Simulation summary

## MnZn3 (space group R-3m)
LDA results
remark: not the ground state; doubtful
cell volume per atom: 12 Å3/atom
measured: MnZn3 (Pm-3m): volume 14.38 Å³/atom (diffraction)

## Fe5Co3PtNi (space group Amm2), -2% biaxial strain in the (001) plane
PET-OMat-S (machine-learned potential) results
cell volume per atom: 12 Å3/atom

## MgCaF4 (space group Cmmm)
PBE results
cell volume per atom: 14 Å3/atom

## hcp Al (space group P63/mmc)
PBE results
cell volume per atom: 17 Å3/atom
measured: Al (Fm-3m): volume 16.60 Å³/atom (diffraction)

## Li2RhScO4 (space group P-3m1)
SevenNet-0+D3(BJ) (machine-learned potential) results
cell volume per atom: 12 Å3/atom

## CaGa2Si2O8 (space group P-3c1)
MACE-MPA-0 (machine-learned potential) results
cell volume per atom: 14 Å3/atom

## Nb3Ge (space group Pm-3m)
PET-OMAD-S (machine-learned potential) results
cell volume per atom: 17 Å3/atom
measured: Nb3Ge (Pm-3n): volume 17.25 Å³/atom (diffraction)

## Mg2Cl3Br (space group P-6m2)
PBEsol results
cell volume per atom: 26 Å3/atom

## TiGe2 (space group Immm)
PET-OMAD-S (machine-learned potential) results
cell volume per atom: 16 Å3/atom
measured: TiGe2 (Fddd): volume 15.97 Å³/atom (diffraction)

## TiHfCN (space group P4/mmm), +2% biaxial strain in the (001) plane
PBE results
cell volume per atom: 12 Å3/atom

## CdHgS2 (space group P3m1)
PBEsol results
cell volume per atom: 25 Å3/atom

## CdHgSeTe (space group R3m)
PBEsol results
cell volume per atom: 32 Å3/atom